First-principles data

DFT-r2SCAN gives BiZn2SbO6 (space group R3, rhombohedral) (remark: without LO-TO splitting) a highest Γ-point phonon frequency of 671 cm-1.
DFT-r2SCAN predicts that PbFCl-type LaSF (remark: without LO-TO splitting) has a highest Γ-point phonon frequency of 339 cm-1.
r²SCAN+U gives HfVSi2O7 (space group C2, monoclinic) (remark: without LO-TO splitting) a highest Γ-point phonon frequency of 1186 cm-1.
DFT-r2SCAN predicts that KCuGaF6 (space group P2_1/c, monoclinic) (remark: without LO-TO splitting) has a highest Γ-point phonon frequency of 601 cm-1.
r²SCAN+rVV10 gives Mo3Se2S4 (space group P-6m2, hexagonal) (remark: without LO-TO splitting) a highest Γ-point phonon frequency of 466 cm-1.
DFT-r2SCAN gives RbZn2(BO3)Br2 (space group R32, rhombohedral) (remark: without LO-TO splitting) a highest Γ-point phonon frequency of 1257 cm-1.
DFT-r2SCAN predicts that Cs3TlF6 (space group I4/mmm, tetragonal) (remark: has imaginary modes; without LO-TO splitting) has a highest Γ-point phonon frequency of 482 cm-1.
DFT-r2SCAN predicts that NaSc(BH4)4 (space group Cmcm, orthorhombic) (remark: has imaginary modes; without LO-TO splitting) has a highest Γ-point phonon frequency of 2594 cm-1.
r²SCAN+rVV10 predicts that PtSe2O5 (space group C2/c, monoclinic) (remark: without LO-TO splitting) has a highest Γ-point phonon frequency of 819 cm-1.
r²SCAN+rVV10 gives AgGa2AsSe2 (space group I-4m2, tetragonal) (remark: without LO-TO splitting) a highest Γ-point phonon frequency of 275 cm-1.
DFT-r2SCAN predicts that LiAlB2O5 (space group C2/c) (remark: without LO-TO splitting) has a highest Γ-point phonon frequency of 1533 cm-1.
DFT-r2SCAN predicts that Ba3Rh(CN)3 (space group P6_3/m, hexagonal) (remark: without LO-TO splitting) has a highest Γ-point phonon frequency of 1781 cm-1. In experiments on it, the highest zone-centre phonon is 1728 cm⁻¹ (powder, Raman spectroscopy).